MACE-MPA-0+D3(BJ) (machine-learned potential) run on tetragonal zirconia finished: volume = 11.5 Å³/atom; vs measured: volume = 11.16 Å³/atom (diffraction)